{"formula": "Sc₂HfSe₄", "sg": "Cmmm, No. 65", "xc": "PBEsol", "enthalpy of formation [eV/atom]": -1.60}
{"formula": "CaHf₂₃N₁₂", "sg": "Pmm2, No. 25", "xc": "PBEsol", "ρ [g cm⁻³]": 13.07, "decomposition energy (negative if stable) [meV/atom]": 51, "density of states at the Fermi level [per eV per atom]": 0.40}
{"formula": "Hf₃ZrO₈", "sg": "P1̄, No. 2", "xc": "HSE06, of the electrons alone, at long wavelengths", "birefringence Δn": 0.076, "refraction index": 2.080}
{"formula": "ZnIn₂SnP₄", "sg": "I4̄2m, No. 121", "case": "Fe replacing Sn (Fe_Sn)", "xc": "the study of a defect (r2SCAN, against HSE06's band edges)", "defect formation enthalpy at mid-gap E_F under the growth conditions most favourable to the defect [eV]": 1.61}
{"formula": "wurtzite-derived cadmium germanium nitride", "xc": "HSE06", "calculated band gap [eV]": 2.30}
{"formula": "dolomite-type SrSn(BO3)2", "sg": "R-3", "xc": "an estimate of Ce³⁺'s light (r2SCAN+U ΔSCF and a learned potential's force constants)", "estimated Stokes shift for trivalent cerium [eV]": 0.18, "estimated FWHM of each of the two Ce³⁺ emission bands at 300 K [meV]": 178}
{"formula": "Zr2CoCuSn2", "sg": "I-42d", "case": "(100) surface", "xc": "r²SCAN", "remark": "on (100), C next to Co, H to Co and Zr", "r2SCAN dissociative adsorption energy of CH₄ (adjacent fragments) [eV]": -0.40}
{"formula": "C (carbon)", "sg": "Fd3̄m, No. 227", "case": "start: r²SCAN", "xc": "GW (G0W0@r2SCAN)", "calculated band gap [eV]": 5.76, "experiment": "band gap 5.5 eV (diamond, 298 K)"}
{"formula": "La₃MgCu₃", "sg": "Cmcm, No. 63", "xc": "r²SCAN", "net magnetic moment μ [μB/atom]": 0.00}
{"formula": "Cd₂TiO₄", "sg": "Fd3̄m, No. 227", "xc": "a hybrid's calculation of manganese's light (HSE06 ΔSCF on r2SCAN+U's structure, scaled to measurement)", "E_em(Mn²⁺) [eV]": 1.775}
{"formula": "CsPaO₃", "sg": "Pm3̄m, No. 221", "xc": "r2SCAN (on a learned potential's structures, which DFT didn't relax again where its forces were small, with any size correction from that potential's own relaxations)", "copper interstitial migration energy along the most favorable pathway [eV]": 1.297}
{"formula": "BiInO2", "sg": "P63/mmc", "xc": "r2SCAN+rVV10", "crystal elongation from the Wulff construction": 1.2, "ECS flatness": 1, "area-weighted mean surface energy from the Wulff construction [J m⁻²]": 0.97, "E_form (5 nm NP) [eV/atom]": -1.286, "sphericity of the equilibrium crystal shape": 0.94}